{"compound": "CsRb3P2Br10", "space_group": "Pmm2", "method": "DD-PBE0+SOC", "calculated Eg [eV]": 4.31}
{"compound": "KCuMnCl6", "space_group": "P312", "method": "SCAN+rVV10", "remark": "doubtful: it includes the strain energy of another functional's geometry", "E_form [eV atom⁻¹]": -1.31}
{"compound": "Ti2MoPt", "space_group": "P4/mmm", "method": "DFT-HSE06", "mean density of states in a window of roughly ±0.2 eV centred on EF [states/eV per atom]": 0.547, "average electron speed at the Fermi level [10⁵ m/s]": 4.207}
{"compound": "AuGaSnSe4", "space_group": "I-4", "method": "MACE-MPA-0 (machine-learned potential)", "E_form [eV atom⁻¹]": -0.36}
{"compound": "YbMn2Ge2", "space_group": "I4/mmm", "system": "(001) in-plane biaxial strain of +1.6%", "method": "SCAN+rVV10", "remark": "not the ground state; 4f moments left out", "magnetic moment [μ_B/atom]": 1.56}
{"compound": "Sr2NiO4", "space_group": "I4/mmm", "system": "no spin", "method": "DFT-r2SCAN", "remark": "doubtful: it includes the strain energy of another functional's geometry", "total energy relative to the FM-initialised calculation [meV per Ni atom]": 38.53}
{"compound": "M-type LuTaO4", "space_group": "C2/c", "system": "under biaxial strain of +2% in the (100) plane, other dimensions fixed", "method": "DFT-r2SCAN", "hole conductivity effective mass (directional harmonic mean) [m0]": 1.734, "E_strain [meV atom⁻¹]": 10.46, "mean in-plane stress (negative in compression) [GPa]": 7.447}
{"compound": "Mn3Cu2Mg3", "space_group": "Immm", "method": "PET-OMat-S (machine-learned potential)", "cell volume per atom [Å³/atom]": 15.5}
{"compound": "Np2Pd2In", "space_group": "P4/mbm", "method": "MS-B86bl", "remark": "not the ground state", "cell volume per atom [Å³/atom]": 21.8}
{"compound": "EuCuBi", "space_group": "P6_3/mmc", "method": "PBEsol+SOC", "magnetic moment [μ_B/atom]": 2.32, "observed": "saturation moment per atom 2.43 μB (hexagonal ZrBeSi-type, single crystal, in a saturating field, along c, 2 K, isothermal magnetisation up to 16 T)"}
{"compound": "FeS2I", "space_group": "C2/m", "system": "(001) in-plane biaxial strain of +1.5%", "method": "DFT-r2SCAN", "calculated Eg [eV]": 0.00}
{"compound": "C6H12", "space_group": "P2_1/c", "method": "r²SCAN+D3(BJ)", "cell volume per atom [Å³/atom]": 7.4, "observed": "volume 8.02 Å³/atom (110 K, diffraction)"}